First-principles data

## Ca2VN3 (C2/c)
the Bethe-Salpeter equation for an X-ray absorption spectrum (on r2SCAN's bands) results
remark: at one of N's 4 sites
BSE-calculated cross-section σ at the first peak of the nitrogen K-edge NEXAFS spectrum: 1.97 Mb

## Hg3BeTe4 (P-43m)
r2SCAN+rVV10 results
highest AO figure of merit for longitudinal acoustic waves: 151.58 10⁻¹⁵ s³/kg
maximum n⁷p²/(ρv) for Brillouin scattering: 1343.3 10⁻⁹ m² s/kg
pressure coefficient of the mean refractive index: -34.71 10⁻³ per GPa
stress-optical constant C_max: 47.5 per TPa

## FeCo4 (I4/m)
r²SCAN results
magnetic moment: 2.01 μB per atom
lab value: Fe0.2Co0.8 (alloy): saturation moment per atom = 1.95 μB

## cesium metavanadate (Pbcm)
r2SCAN+rVV10 results
magnetic moment: 0.00 μB per atom

## Gd2Cl3 (C2/m), temperature: 300
HSE06 results
relative contribution of four-phonon processes to the scattering of heat-carrying modes at 300 K, from the Boltzmann transport equation with HSE06: 8.5 %
phonon mean free path at which the normalized cumulative κ_L reaches 0.5 (BTE with HSE06, T = 300 K): 22.7 nm

## Tc2Si (Pnma)
r²SCAN results
average volume per atom: 13.5 Å3/atom

## ordered In0.75Ga1.25O3 (Ia-3d)
HSE06 results
magnetic moment: 0.00 μB per atom

## SrPd2Zn3 (P6/mmm)
linear response in r2SCAN results
electron-phonon coupling constant λ: 0.40

## Nd2MgNi2 (P4/mbm)
r²SCAN results
average volume per atom: 21.7 Å3/atom

## TiGeO4 (I41md)
r²SCAN results
shear modulus G: 128 GPa
elastic modulus (E): 326 GPa

## MgCd2Se3 (Imm2)
HSE06 results
calculated E_gap: 2.16 eV

## A15 trivanadium silicide
r²SCAN results
ρ_calc: 5.87 g cm⁻³
signed distance to the hull of all other phases (positive above): -38 meV/atom
cohesive energy E_c: 5.18 eV/atom
total density of states (TDOS) at E_F: 1.21 per eV per atom
lab value: density = 5.69 g/cm³ (A15, X-ray density, fast-neutron irradiated, 22.2e18 cm-2, from lattice parameter)

## SrSc2F8 (C2/m)
a fit to the RPA's screening (on r2SCAN's bands) results
range-separation parameter μ: 1.51 Å⁻¹

## lanthanum arsenate (I41/a)
r2SCANh results
average volume per atom: 13.2 Å3/atom

## CuZn2(AsO4)2 (P-1)
r2SCAN+U results
remark: without scattering by spins
r2SCAN+U phonon thermal conductivity in the a direction at 300 K from Boltzmann transport theory: 7.32 W m-1 K-1
b-axis κ_L at 300 K from the phonon BTE with r2SCAN+U: 6.05 W m-1 K-1
c-axis lattice thermal conductivity at 300 K from the Boltzmann transport equation with r2SCAN+U: 4.50 W m-1 K-1
phonon thermal conductivity κ_ph in the direction where it is highest, from the Boltzmann equation with r2SCAN+U at 300 K: 7.62 W m-1 K-1
average lattice thermal conductivity of the isotopically pure crystal at 300 K (BTE, r2SCAN+U): 5.83 W m-1 K-1

## NaTe2IO8 (C2/c), temperature: 300
Boltzmann equation in PET-MAD, on a structure that the potential relaxed and DFT didn't results
mean LTC at 300 K (phonon Boltzmann equation, machine-learned force field): 2.57 W m-1 K-1
lattice contribution to the thermal conductivity at 300 K, maximum over all directions (Boltzmann transport, machine-learnt potential): 3.23 W m-1 K-1
min. principal κ_L (300 K, BTE, MLIP): 1.48 W m-1 K-1
anisotropy factor κ_lat(max)/κ_lat(min) at T = 300 K from the BTE with MLIP force constants: 2.18
average isotopically pure lattice thermal conductivity at 300 K (BTE, machine-learning potential): 2.58 W m-1 K-1
average phonon broadening relative to mode frequency at 300 K from the BTE with a machine-learning force field: 2.45 %

## Ho3Al4 (Immm)
r²SCAN results
ρ_calc: 6.39 g cm⁻³
signed distance to the hull of all other phases (positive above): 36 meV/atom
total density of states (TDOS) at E_F: 0.47 per eV per atom

## Cu2HgSiS4 (I-42m), temperature: 600, carriers: holes, doping: 19
r²SCAN results
p-type power factor anisotropy at 600 K (AMSET, best-axis peak over worst-axis value at the same doping): 1.7
p-type zT_max at 600 K for an assumed κ_lat: 0.74
hole deformation potential: 1.5 eV
ε_∞ used in AMSET: 8.3
zero-frequency dielectric constant ε(0) given to AMSET: 13.0
effective polar phonon frequency in energy units: 19 meV

## Zn4Al2O7 (P63/mmc)
r²SCAN results
ρ_calc: 5.13 g cm⁻³
signed distance to the hull of all other phases (positive above): 106 meV/atom
cohesive energy E_c: 4.74 eV/atom

## manganosite (manganese(II) oxide), temperature: 300
Boltzmann equation in the hybrid HSE06 results
mean ratio of phonon linewidth to phonon frequency at 300 K from the Boltzmann equation with HSE06 force constants: 4.64 %

## Ti3Nb2Mo (P21/m)
r²SCAN results
electrical resistivity due to phonon scattering at 300 K in the direction of highest conductivity (r²SCAN plus any spin-orbit coupling correction): 52.66 μΩ-cm

## YAlSe3 (Cmcm)
TASK results
calculated E_gap: 1.95 eV

## ZnGa2GeN4 (Pmn21)
r²SCAN results
calculated E_gap: 2.32 eV
lab value: ZnGa2GeN4 (alloy, P63mc): band gap = 3.02 eV

## Sc2ZrN3 (C2/m)
r²SCAN results
average volume per atom: 11.6 Å3/atom